Computed values

According to rev-vdW-DF2, Br4 Cr4 O1 S3 (Pmm2, orthorhombic) has a formation energy of -0.97 eV per atom.
According to DFT (r2SCAN), Br1 Cs2 F1 (R-3m, rhombohedral) has a lowest optical phonon at the zone centre (negative if imaginary) of 47.96 cm⁻¹ and a mean electronic relative permittivity of 2.467.
According to DFT (PBEsol), Al2 Cu1 Ru1 (Cmmm, orthorhombic) (-0.5% (100) biaxial strain) has a lattice constant a of 5.754 Å, a lattice constant b of 23.92 Å, a lattice constant c of 3.022 Å, a density of 6.982 g/cm³, a mean distance to the nearest neighbour of 2.549 Å and a shortest distance from Ru to its first shell of neighbours of 2.531 Å.
At the DFT (PBE) level, Al1 Cd3 (P-6m2, hexagonal) (constrained to the In<sub>3</sub>Al lattice) shows a mean distance to the nearest neighbour of 3.212 Å and a mean distance from the Cd site to its 12 nearest neighbours of 3.282 Å.
According to DFT (PBEsol), ordered Cs<sub>0.5</sub>Na<sub>0.5</sub>F (P4/mmm, tetragonal) has a calculated band gap of 3.96 eV.
At the DFT (PBEsol) level, Hf4 N7 Zr3 (R-3m, rhombohedral) (under uniaxial strain of +1% in the [0001] direction) shows a mean transverse strain of -0.289 %.
At the LDA+U level, KCoF3 (P4/mmm) shows a magnetic moment of 0.00 μB per atom.
According to DFT (PBE), a sheet of MgP2ZrS6 (on the lattice of MgP2TiS6) has a density of states at the Fermi level of 0.557 states/eV per atom.
According to DFT (r2SCAN), C1 N2 Nb6 (P-3m1, trigonal) (-1% (0001) biaxial strain) has a lattice constant a of 3.099 Å, a lattice constant c of 14.78 Å, a density of 8.075 g/cm³, a mean distance to the nearest neighbour of 2.173 Å, a shortest distance from N to its first shell of neighbours of 2.166 Å and a longest distance from N to its first shell of neighbours of 2.171 Å.
At the PET-OMAD-S (machine-learned potential) level, Ge1 Pd1 Pt1 Si1 (Cc, monoclinic) shows a volume of 15.3 Å³ per atom.
At the PBE+D3(BJ) level, α-HgI2 (P42/nmc) (-1.2% biaxial strain in the (001) plane) shows a volume of 39.7 Å³ per atom. As measured, unstrained HgI2 (P42/nmc) has a volume of 39.46 Å³/atom (diffraction).
At the SevenNet-0 (machine-learned potential) level, Pd1 Pt3 Si4 (Pm, monoclinic) (sheared by +3.6% between the [001] and [100] axes) shows an energy relative to the unstrained cell of 3.313 meV/atom and a shear stress of 1.921 GPa.
At the MACE-MPA-0 (machine-learned potential) level, B2 Ca2 Hg1 O6 (R-3m, rhombohedral) shows a volume of 13.0 Å³ per atom.
At the SCAN level, Nb1 Si4 Ti1 W2 (Pmm2, orthorhombic) shows a calculated band gap of 0.00 eV.
At the DFT (r2SCAN) level, Li2 N1 P1 Pb1 (P4/mmm, tetragonal) shows a density of states within about 0.2 eV of the Fermi level of 0.482 states/eV per atom.
At the DFT (PBEsol) level, ceria (CeO2) (Fm-3m) (-0.5% biaxial strain in the (001) plane) (remark: doubtful: the differences between the cells may be largely numerical noise or rounding) shows a static dielectric constant of 28.5. As measured, unstrained CeO2 (Fm-3m) has a static permittivity of 26 (bulk).
According to DFT (PBE), Ba1 C2 (C2/c, monoclinic) has a volume of 23.6 Å³ per atom.
At the DFT (PBEsol) level, Au4 Cd6 Rb1 (P-6m2, hexagonal) shows a formation energy of -0.17 eV per atom.
According to DFT (PBEsol), Cu1 O1 Se1 Y1 (R3m, rhombohedral) has a hole mass (harmonic mean over directions) of 0.255 m_e.
According to optB88-vdW, double perovskite NaLa<sub>2</sub>TaO<sub>6</sub> (remark: doubtful: it includes the strain energy of another functional's geometry) has a formation energy of -3.52 eV per atom.
According to DFT (PBEsol), O2 Ta1 (Pa-3, cubic) (constrained to the RuO<sub>2</sub> lattice) has a density of states within about 0.4 eV of the Fermi level of 0.561 states/eV per atom.
According to PET-OMat-S (machine-learned potential), Ba1 Co1 Hf1 O4 (I4mm, tetragonal) has a lowest optical phonon at the zone centre (negative if imaginary) of -68.96 cm⁻¹.
At the HSE06@PBE level, Al2 As2 Ga1 P1 (P3m1, trigonal) (pressurized to 1 GPa) shows a calculated band gap of 1.90 eV.
At the DFT (PBEsol) level, Mg4 S2 Se1 Te1 (P3m1, trigonal) shows a calculated smallest direct gap of 1.258 eV.